Calculations on Pt2GeSi [Pmc21] (+1.5% uniaxial strain along [010]) with LDA yield a calculated VBM–CBM gap of 0.00 eV. Calculations on ThCr2Si2-type LaCo2P2 [I4/mmm] with GGA-PBE yield a net magnetic moment μ of 0.18 μB/atom. In experiments on LaCo2P2 (I4/mmm), the saturation moment per atom is 0.156 μB (tetragonal, magnetic measurement). With GGA-PBEsol, we obtain for Hg2CdSeTe2 [Imm2] a ρ_calc of 7.253 g/cm³, a mean nearest-neighbor separation of 2.737 Å, an a-axis length of 4.519 Å, a b-axis length of 4.522 Å, a cell length c of 19.00 Å and an average Cd-site bond length (4 nearest neighbors) of 2.727 Å. With GGA-PBEsol, we obtain for Ti2SiGe [C2/m] (-1% isotropic strain within the (001) plane) a lowest zone-centre optic mode frequency (negative when imaginary) of 55.36 cm^-1. Calculations on zincblende mercury(II) selenide [F-43m] (+0.75% isotropic strain within the (001) plane) with LDA (remark: without LO-TO splitting) yield a highest Γ-point phonon frequency of 133 cm^-1. In the lab, unstrained HgSe (F-43m) shows a highest zone-centre phonon of 133 cm⁻¹ (90 K, Raman scattering). Calculations on Se [P3121] with PBE+D3(BJ) yield an a-axis length of 4.040 Å, a cell length c of 5.135 Å, a ρ_calc of 5.420 g/cm³, a mean nearest-neighbor separation of 2.445 Å, a minimum first-shell distance around Se of 2.445 Å and a longest Se–X distance (X = first-shell neighbor) of 2.445 Å. As measured, it has a = 4.36 Å (γ, hexagonal) and a density of 4.8 g/cm³ (grey, 298 K). Calculations on FeTaS2Te2 [P-6m2] with rev-vdW-DF2 yield a ρ_calc of 7.381 g/cm³, a mean nearest-neighbor separation of 2.561 Å, an a-axis length of 3.401 Å, a cell length c of 12.49 Å and an average Ta-site bond length (6 nearest neighbors) of 2.792 Å. Calculations on Cd2HgS3 [Imm2] (-0.75% isotropic strain within the (001) plane) with GGA-PBEsol yield a lowest zone-centre optic mode frequency (negative when imaginary) of 31.93 cm^-1. Calculations on FePdNi [Imm2] with GGA-PBEsol yield an electronic DOS in a window of about ±0.2 eV centered on the Fermi energy of 0.729 states/eV per atom, a mean magnitude of the group velocity on the Fermi surface of 3.721 10⁵ m/s, a degree of spin polarisation around EF of -57.06 % and a maximum local spin moment of 2.854 μ_B. Calculations on ScZrH4 [R-3m] with PET-MAD-S 1.6 (machine-learned potential) yield an elastic constant C44 of 56.60 GPa. With GGA-PBEsol, we obtain for Ga3AlAs3Sb [P3m1] (remark: doubtful) a Voigt–Reuss–Hill shear modulus of 28.09 GPa, a Young's modulus E in the Hill approximation of 73.33 GPa, an elastic constant C11 of 97.02 GPa, an elastic constant C12 of 56.56 GPa, an elastic constant C13 of 30.33 GPa and an elastic constant C33 of 137.7 GPa. With PET-OMat-S (machine-learned potential), we obtain for AuAgCo2In2 [P-6m2] (remark: not the ground state) an average volume per atom of 17.3 Å³ per atom.